Simulation summary

YRhF6 (No. 148) / r2SCAN meta-GGA / mean atomic volume: 15 Å^3/atom
Rb3SbSe4 (I-43m) / DFT-LDA / mean atomic volume: 32 Å^3/atom
Ba2PtAu (No. 38), under an applied pressure of 1.5 GPa / SevenNet-l3i5 (machine-learned potential) / mean atomic volume: 31 Å^3/atom
In2AlP3 (P3m1) / PBEsol+D3(BJ) / mean atomic volume: 23 Å^3/atom
Ta2W4Mo (No. 166) / r2SCAN meta-GGA / mean atomic volume: 16 Å^3/atom
KHS (I4/m) / SCAN0 / mean atomic volume: 20 Å^3/atom
TaPt (No. 63) / EAM (force field) / mean atomic volume: 17 Å^3/atom
Cs2LiMoF6 (No. 225) / mBEEF / mean atomic volume: 17 Å^3/atom
NbWSi (No. 62) / PET-OMat-S (machine-learned potential) / mean atomic volume: 16 Å^3/atom
Ga4NPSbAs (No. 82) / DFT (PBEsol) / mean atomic volume: 20 Å^3/atom
CaCO3 (No. 12) / HSE06 hybrid DFT / mean atomic volume: 12 Å^3/atom [expt.: CaCO3 (R-3c): volume 12.27 Å³/atom (diffraction)]
Sn5GeSi3C (No. 8) / PET-OMat-S (machine-learned potential) / mean atomic volume: 26 Å^3/atom
Ag2In (No. 63), (001)-plane biaxial strain: -1.5% / HSE06 hybrid DFT / mean atomic volume: 19 Å^3/atom
K2MoOBr5 (No. 107) / mBEEF / mean atomic volume: 31 Å^3/atom
GaAl2As3 (No. 156) / PET-OMAD-S+D3(BJ) (machine-learned potential) / mean atomic volume: 22 Å^3/atom
Ir5Co (No. 123) / r2SCAN meta-GGA / mean atomic volume: 14 Å^3/atom
TiTa2Ge2Si4 (No. 21) / r2SCAN meta-GGA / mean atomic volume: 15 Å^3/atom
Tl2VF6 (Fm-3m) / MACE-MPA-0 (machine-learned potential) / mean atomic volume: 19 Å^3/atom
MgScAu2 (No. 225) / HSE06 hybrid DFT / mean atomic volume: 19 Å^3/atom
Al2In2N2PAs (No. 25), (100)-plane biaxial strain: -1% / MACE-MPA-0 (machine-learned potential) (remark: doubtful: it relaxed to a cell whose proportions differ from the given one's by over 8%) / mean atomic volume: 17 Å^3/atom
cubic perovskite BaFeO3, (111)-plane biaxial strain: -1.2% / r2SCAN-L / mean atomic volume: 12 Å^3/atom [expt.: unstrained BaFeO3 (R3m): volume 13.08 Å³/atom (293 K, diffraction)]
Ta3Ir5 (Amm2) / MACE-MPA-0 (machine-learned potential) / mean atomic volume: 15 Å^3/atom
In2Ga2Al3As7 (No. 160) / GFN1-xTB (tight binding) / mean atomic volume: 23 Å^3/atom
Mg2Hg2ZnS5 (No. 160), (11-20)-plane biaxial strain: -0.75% / MACE-MPA-0 (machine-learned potential) / mean atomic volume: 24 Å^3/atom